First-principles data

1. scandium vanadium telluride ScVTe10, two-dimensional (2D) nanosheet, biaxial strain ε_∥ = +0.8%: PBE density of states within about 0.2 eV of the Fermi level 0.380 states/eV per atom, spin polarisation near the Fermi level 34.31 %, largest spin moment on one atom 1.138 μB, energy relative to the unstrained cell 1.024 meV/atom, mean in-plane stress, positive in tension 0.485 N/m
2. tetragonal lithium gold antimonide LiAuSb [P4/nmm, #129], (100)-plane biaxial strain: -1%: r2SCAN density of states within about 0.2 eV of the Fermi level 0.470 states/eV per atom, energy relative to the unstrained cell 1.316 meV/atom, mean in-plane stress, positive in tension -0.770 GPa
3. Pt2ZnAg [P4/mmm], -2% biaxial strain in the (001) plane: PBEsol (remark: doubtful) density of states within about 0.2 eV of the Fermi level 0.536 states/eV per atom, mean Fermi velocity 5.116 10⁵ m/s, energy relative to the unstrained cell 8.326 meV/atom
4. orthorhombic hafnium tantalum carbide HfTa2C3 [Cmcm, #63]: PET-OMat-S (machine-learned potential) volume 11.6 Å³/atom
5. GeSnO4 [Cmmm], on the lattice of HfSnO4: HSE06 calculated band gap 0.93 eV
6. tetragonal silicon dioxide (SiO2) [I4/mcm, #140]: PET-MAD-S 1.6+D3(BJ) (machine-learned potential) volume 12.3 Å³/atom [observed: SiO2 (P3221): volume = 12.54 Å³/atom (diffraction)]
7. B1 gallium(III) nitride: LAK volume 9.6 Å³/atom [observed: GaN (P63mc): volume = 11.52 Å³/atom (diffraction)]
8. monoclinic manganese nickel antimonide MnNiSb6 [C2/m, #12]: PBE largest spin moment on one atom 2.100 μB